Computed values

With HSE, we obtain for Ti₃WRu₄ [Pmmm] an average DOS within approximately ±0.2 eV of the Fermi level of 0.466 states/eV per atom. With r²SCAN, we obtain for Pb₄SnSe₃Te₂ [R3m] a ΔH_f of -0.55 eV atom⁻¹. Calculations on ZrTi2ZnIn2 [I4/mmm] with PET-OMat-S (machine-learned potential) yield a Voigt–Reuss–Hill shear modulus of 42.89 GPa, a Young's modulus (Voigt–Reuss–Hill average) of 111.7 GPa, an ω_max(Γ) of the simulation cell of 242.0 cm^-1, an energy relative to the composition-weighted average of Zr₃ZnIn₂ and Ti₃ZnIn₂ in their P4/mmm forms of 4.305 meV/atom, a Hill-averaged Poisson ratio of 0.302 and an aggregate compressional wave velocity V_P of 4.644 km/s. With LDA, we obtain for CaCu₂SiS₄ [I4̄2m] a lowest optical phonon frequency at Γ (imaginary shown as negative) of 53.57 cm^-1. With GGA-PBEsol, we obtain for MoNiGe₂ [P4mm] an average volume per atom of 14.9 A^3/atom. With HSE, we obtain for InGa2PSb2 [Cm] (remark: doubtful: it includes the strain energy of another functional's geometry) a ΔH_f of -0.25 eV atom⁻¹. With r²SCAN, we obtain for FeNi₃ [I4/mmm] an average volume per atom of 10.8 A^3/atom. In the lab, FeNi3 (Pm-3m) shows a volume of 11.14 Å³/atom (diffraction). With PET-OMAD-S (machine-learned potential), we obtain for B₄NPAs₂ [P4̄m2] (remark: without LO-TO splitting) a top zone-centre optical mode of 818 cm^-1. Calculations on PbMgSnS3 [P3m1] with MACE-MPA-0 (machine-learned potential) yield a lowest optical phonon frequency at Γ (imaginary shown as negative) of 44.70 cm^-1. With r²SCAN, we obtain for YPdZnGe₂ [I4̄m2] an average volume per atom of 18.0 A^3/atom. With r²SCAN, we obtain for AuAl [Pm3̄m] (remark: without LO-TO splitting) a top zone-centre optical mode of 158 cm^-1. Calculations on MgGa2Ge [P4/mmm] with HSE (remark: doubtful: it includes the strain energy of another functional's geometry) yield a ΔH_f of 0.01 eV atom⁻¹. With PET-MAD-S 1.6 (machine-learned potential), we obtain for Ba₂Ra₄As₃I₃ [P1̄] a ΔH_f of -1.70 eV atom⁻¹. Calculations on Sc2ZnGeO6 [R-3] with GGA-PBEsol yield a directionally averaged long-wavelength refractive index of 2.155 and a birefringence Δn (n_e − n_o) of -0.115. With GGA-PBEsol, we obtain for Sr₂AlTaO₆ [P4/mmm] an elastic-constant Debye temperature T_D of 609.0 K. Calculations on Sr₂IrH₅ [I4mm] (uniaxial [001] strain of +1.2%) with PBEsol+D3(BJ) yield an average volume per atom of 13.0 A^3/atom.